YScIn2N4 (space group P4/mmm) was studied in PET-OMat-S (machine-learned potential), where its bulk modulus K equals 157 GPa. Within SCAN, La2ScCu (space group P4mm, #99) (remark: doubtful) is found to have a DOS within ~0.2 eV of E_F of 1.224 states/eV per atom. Cs2KNaOI2 (space group Immm) was studied in DFT-PBEsol, where its lowest zone-centre optic mode frequency (negative when imaginary) equals 24.91 cm⁻¹, its direction-averaged optical dielectric constant equals 3.285 and its directionally averaged long-wavelength refractive index equals 1.812. TaPd2Ni (space group P4/mmm, #123) (-3.6% biaxial strain in (001), no Poisson relaxation) was studied in hybrid DFT (HSE06) (remark: without LO-TO splitting), where its top zone-centre optical mode equals 273 cm⁻¹. LiY2AuO2Te2 (space group P-4m2, #115) (uniaxial strain ∥ [100]: +2.4%, transverse dimensions constant) was studied in hybrid DFT (HSE06) (remark: without LO-TO splitting), where its top zone-centre optical mode equals 464 cm⁻¹. HfTiO4 (space group Pmc2_1, #26) was studied in DFT (r2SCAN), where its calculated band-gap energy equals 3.18 eV. In experiments on HfTiO4 (orthorhombic, Pbcn), the optical gap is 3.42 eV (nanostructure, nanocrystalline sputtered film, allowed indirect transition, optical transmission). CsKSe (space group F-43m) was studied in RPA@r2SCAN, where its formation enthalpy equals -1.25 eV atom⁻¹. NaBaSrO6I (space group F-43m, #216) was studied in HLE17 (remark: doubtful), where its hole eff. mass (directional harmonic avg.) equals 2.075 m0. IrPtGe (space group F-43m) was studied in DFT (LDA), where its formation enthalpy equals -0.24 eV atom⁻¹. Within r2SCAN+rVV10, Ta2MoSe4Te2 (space group P3m1, #156) (-2.4% axial strain in the [11-20] direction) is found to have an average volume per atom of 23.7 Å3/atom. CsRbAg2Te2 (space group P-3m1, #164) was studied in SevenNet-0+D3(BJ) (machine-learned potential), where its VRH shear modulus G equals 10.80 GPa, its aggregate Young's modulus Y (VRH) equals 27.68 GPa, its elastic tensor component C11 equals 56.17 GPa, its elastic tensor component C12 equals 33.11 GPa, its elastic tensor component C13 equals 7.95 GPa and its elastic tensor component C33 equals 19.43 GPa. rhombohedral Ni3C (+2% axial strain in the [11-20] direction) was studied in hybrid DFT (HSE06), where its DOS within ~0.2 eV of E_F equals 0.357 states/eV per atom, its strain energy equals 1.576 meV atom⁻¹ and its longitudinal stress in uniaxial tension (+) or compression (−) equals 2.942 GPa. SnGe3Te4 (space group R3m, #160) was studied in DFT-PBEsol, where its frequency of the highest optical mode at Γ in the computed cell equals 134.7 cm⁻¹ and its E_mix (ref. GeTe and SnTe, both R3m) equals 21.36 meV atom⁻¹. InGa2AlO6 (space group R-3, #148) (-0.75% biaxial strain parallel to (0001)) was studied in MACE-MPA-0 (machine-learned potential), where its strain energy equals 1.760 meV atom⁻¹ and its average in-plane normal stress (+ tensile, − compressive) equals -3.516 GPa. Within hybrid DFT (HSE06), MgTl2SiSe4 (space group I-42m) is found to have a calculated band-gap energy of 1.22 eV. Within SCAN+rVV10, NaIn2I3 (space group Immm, #71) (-1.5% biaxial strain parallel to (010)) is found to have an average volume per atom of 37.4 Å3/atom. TaNb2Au6 (space group R-3m, #166) (6 GPa) was studied in hybrid DFT (HSE06), where its average volume per atom equals 16.6 Å3/atom. BAl4As5 (space group I-4, #82) was studied in MACE-MPA-0 (machine-learned potential), where its elastic tensor component C44 equals 46.00 GPa, its ν (Hill average) equals 0.310, its empirically estimated Vickers hardness equals 5.362 GPa, its longitudinal acoustic velocity (polycrystalline average) equals 5.796 km s⁻¹, its S-wave velocity of the polycrystalline material equals 3.042 km s⁻¹ and its Debye temperature from elastic wave velocities equals 365.1 K. Within DFT-PBEsol, Al3GaSiO8 (space group Cm) is found to have a S-wave velocity of the polycrystalline material of 5.000 km s⁻¹ and a Debye temperature from elastic wave velocities of 772.7 K. Mg3Zn4O7 (space group R3m) was studied in DFT-PBEsol, where its effective mass of electrons equals 0.23 m0. Hf2Nb2CN3 (space group Pmm2, #25) was studied in PET-OMat-S (machine-learned potential), where its lowest zone-centre optic mode frequency (negative when imaginary) equals -97.34 cm⁻¹. Within r2SCAN+D3(BJ), InGa3P4 (space group P3m1, #156) (-3.6% biaxial strain parallel to (10-10)) is found to have an average volume per atom of 20.3 Å3/atom. Ta2MoN3 (space group R32, #155) was studied in hybrid DFT (HSE06), where its bulk modulus K equals 377 GPa. Within DFT (r2SCAN), Ba2LaSbO6 (space group Fm-3m, #225) is found to have a lowest zone-centre optic mode frequency (negative when imaginary) of -110.2 cm⁻¹. Ti2In (space group Cmcm, #63) was studied in hybrid DFT (HSE06) (remark: without LO-TO splitting), where its top zone-centre optical mode equals 290 cm⁻¹. Within rVV10, NaTaOCl4 (space group C2, #5) (remark: without LO-TO splitting) is found to have a top zone-centre optical mode of 484 cm⁻¹. BaAg4As2 (space group R-3m, #166) was studied in PET-OMat-S (machine-learned potential), where its VRH shear modulus G equals 13.18 GPa, its aggregate Young's modulus Y (VRH) equals 36.77 GPa, its elastic tensor component C11 equals 107.6 GPa, its elastic tensor component C12 equals 52.06 GPa, its elastic tensor component C13 equals 32.48 GPa and its elastic tensor component C33 equals 84.77 GPa. Within DFT-PBEsol, Y2SH4 (space group R-3m, #166) is found to have a formation enthalpy of -1.12 eV atom⁻¹. AgSnI3 (space group P1, #1) was studied in SevenNet-l3i5+D3(BJ) (machine-learned potential) (remark: doubtful: the cell is unstable against strain in DFT), where its VRH shear modulus G equals 7.32 GPa, its aggregate Young's modulus Y (VRH) equals 19.56 GPa, its ν (Hill average) equals 0.336, its longitudinal acoustic velocity (polycrystalline average) equals 2.273 km s⁻¹, its S-wave velocity of the polycrystalline material equals 1.130 km s⁻¹ and its Debye temperature from elastic wave velocities equals 115.2 K. SnO2 (space group C2/m, #12) was studied in PET-OMAD-S (machine-learned potential), where its average volume per atom equals 14.2 Å3/atom. Experiment gives SnO2 (P42/mnm) a volume of 11.92 Å³/atom (diffraction). Within DFT (r2SCAN), Si3Ge3N8 (space group R-3m, #166) (remark: without LO-TO splitting) is found to have a top zone-centre optical mode of 928 cm⁻¹. ZnTiN2 (space group P3m1, #156) (using the ZnHfN2 cell parameters) was studied in DFT (r2SCAN), where its average distance from each atom to its closest neighbor equals 2.064 angstrom and its mean bond length between the Ti site and its 6 nearest neighbours equals 2.178 angstrom.